DFT results

Task: estimate the PBEsol result for BeOs2Si2 (I4/mmm, No. 139).
Answer: V/N 12.1 Å^3/atom

Task: estimate the r2SCAN result for Ti3C2Sb2 (R-3m, No. 166).
Answer: E_f -0.75 eV per atom

Q: What does r2SCAN+rVV10 give for Cd3HgLi4S6 (P4_2cm, No. 101)?
A: The E_f is -0.98 eV per atom.

Q: What does r2SCAN give for AuTi2C (P4/nmm, No. 129)?
A: The E_f is -0.70 eV per atom.

Q: What does r2SCAN give for ZnMgO2 (Pna2_1, No. 33)?
A: The electron DOS mass is 0.31 m0, the m*_DOS,h is 5.15 m0, the smallest splitting between the lowest and next conduction bands near the conduction band minimum is 3.88 eV, the m*_e along the lightest axis is 0.32 m0, the electron effective mass in the heaviest direction is 0.32 m0 and the absolute CBM offset between spin channels is 0.00 eV.

Experiment gives SnS2 (P63mc) a band gap of 2.22 eV (4-layer polytype, optical absorption).
Q: What does HSE06 give for 4H-SnS2 (P63mc)?
A: The theoretical band gap is 2.15 eV.

Task: estimate the r2SCAN+rVV10 result for Tb2Te2Se (Pnma, No. 62) (remark: 4f moments left out).
Answer: net spin moment 0.00 μB per atom

Task: estimate the r2SCAN+rVV10 result for Sn3Se4 (R-3m, No. 166).
Answer: mass density 6.03 g cm⁻³, energy above the convex hull of competing phases 39 meV per atom, crystal binding energy relative to isolated atoms 3.45 eV per atom and density of states at the Fermi level 0.35 per eV per atom